1. Ir2SnGe (P-3m1), 2 + 2 superlattice: GGA-PBEsol spectral reflectance at 589 nm 61.00 %, 589 nm refractive index 2.110, optical extinction coefficient at a wavelength of 589 nm 3.459, 193 nm refractive index 1.693, optical extinction coefficient at a wavelength of 193 nm 2.574
2. MnFeW2P4 (P-6m2), 2 + 2 superlattice: GGA-PBEsol N(E) within ~0.4 eV of EF 0.599 states/eV per atom, degree of spin polarisation around EF -7.42 %, largest on-site spin moment 1.641 μB
3. monoclinic PbSSe (P2/m), superlattice period 1 + 1: GGA-PBEsol V/N 28.8 Å3/atom
4. LaTeO (Cmce): r²SCAN N(E) within ~0.4 eV of EF 0.159 states/eV per atom
5. orthorhombic Ir5Ta6W (Cmmm): DFT-LDA (remark: doubtful: it includes the strain energy of another functional's geometry) E_f -0.41 eV atom⁻¹
6. GaInSSe2, 2D sheet, bilayer, 0° twist, Se atop Se: r²SCAN-L (remark: doubtful: the k-mesh, or the interpolation on it, may be too coarse) work function 3.97 eV
7. PtAuIn3 (P2/m), 1 + 1 superlattice: r²SCAN E_f -0.39 eV atom⁻¹
8. trigonal In3Ni2 (P-3m1): LAK N(E) within ~0.4 eV of EF 0.311 states/eV per atom
9. orthorhombic VW3 (Immm): GGA-PBEsol N(E) within ~0.4 eV of EF 0.456 states/eV per atom
10. MoPt2-type VPt2 (Immm): vdW-DF3-opt2 E_f -0.56 eV atom⁻¹ [measured: formation enthalpy = -111.6 kJ/mol (direct synthesis calorimetry at 1473 K)]
11. orthorhombic CoGe2NiZr2 (Pmc21), superlattice period 1 + 1: MS-B86bl calculated band gap Eg 0.00 eV
12. orthorhombic MoNi4V (Pmmm), superlattice period 1 + 1: HSE Debye temperature ΘD from the average sound velocity 478.4 K
13. monoclinic Hg2InLiS2Se2 (C2), superlattice period 1 + 1: r²SCAN harmonic mean of the directional hole effective masses 0.308 m0
14. TaVIr2 (P4/mmm), 2 + 2 superlattice: SOGGA E_f -0.53 eV atom⁻¹
15. cubic Co2GaGe (Fm-3m): PBEsol+DMFT largest lasting magnetic moment of any d shell in the paramagnetic regime 0.346 μB, highest instantaneous on-site magnetic moment of the d electrons 1.374 μB, m*/m_band 1.649
16. K2Na2PoTe (P4/nmm), 2 + 2 superlattice: r²SCAN threshold energy for strong absorption (10 per micrometer) 3.332 eV, spectral reflectance at 589 nm 17.07 %, 589 nm refractive index 2.408, optical extinction coefficient at a wavelength of 589 nm 0.023, 193 nm refractive index 1.244, optical extinction coefficient at a wavelength of 193 nm 1.684
17. Ta2Ti2WRu3 (P4mm), 2 + 2 superlattice: GGA-PBEsol N(E) within ~0.4 eV of EF 0.581 states/eV per atom, Voigt–Reuss–Hill shear modulus 92.04 GPa, Hill-averaged Young's modulus 245.2 GPa, maximum zone-centre vibrational frequency of the computational cell 342.1 cm⁻¹, VRH Poisson's ratio 0.332, longitudinal sound velocity vl (polycrystalline) 5.322 km/s
18. orthorhombic AgAsCuO2PTh2 (Pmm2), superlattice period 1 + 1: SevenNet-l3i5 (machine-learned potential) E_f -1.89 eV atom⁻¹
19. tetragonal CaGe2IrPt (P4/nmm): GGA-PBEsol E_f -0.75 eV atom⁻¹
20. rhombohedral NaSbSe2 (R-3m): BEEF-vdW E_f -0.65 eV atom⁻¹
21. cubic PdPtZr6 (Pm-3): HSE calculated band gap Eg 0.00 eV
22. tetragonal AlTa4TiW2 (P4/mmm), superlattice period 2 + 2: PET-OMat-S (machine-learned potential) V/N 17.2 Å3/atom
23. Mn2FeIr2CoAlGa (P-4m2), 2 + 2 superlattice: r²SCAN total magnetic moment per atom 1.39 μB per atom
24. monoclinic Cs2NiRhS4 (P2/m), superlattice period 1 + 1: PBEsol+DMFT largest lasting magnetic moment of any d shell in the paramagnetic regime 0.680 μB, highest instantaneous on-site magnetic moment of the d electrons 1.210 μB, m*/m_band 2.203
25. tetragonal N2TaTi2V (P4mm): PET-OMat-S (machine-learned potential) V/N 12.1 Å3/atom
26. tetragonal zinc diarsenide (I4122): OFR2 V/N 20.9 Å3/atom [measured: ZnAs2 (P21/c): volume = 23.29 Å³/atom (diffraction)]
27. trigonal Cu4LaMg2Sm (P-3m1), superlattice period 2 + 2: HSE calculated band gap Eg 0.00 eV
28. Zr4Mn3Rh (P4/mmm): GGA-PBEsol (remark: doubtful: two programs disagree under PBEsol) 589 nm refractive index 3.882, optical extinction coefficient at a wavelength of 589 nm 3.611
29. monoclinic CoCu6IrNiPt (Pm), superlattice period 1 + 1: GGA-PBEsol average distance from Co to its 12 nearest neighbors 2.565 Å, average distance from Ir to its 12 nearest neighbors 2.570 Å
30. cubic Cu2Nb (Fd-3m): SevenNet-l3i5 (machine-learned potential) E_f 0.04 eV atom⁻¹
31. orthorhombic CdSeTe2Zn2 (C222): r²SCAN+SOC (remark: doubtful: it includes the strain energy of another functional's geometry) E_f -0.47 eV atom⁻¹
32. orthorhombic Nb2SSe (Pmm2), superlattice period 2 + 2: PET-OMat-S (machine-learned potential) V/N 17.0 Å3/atom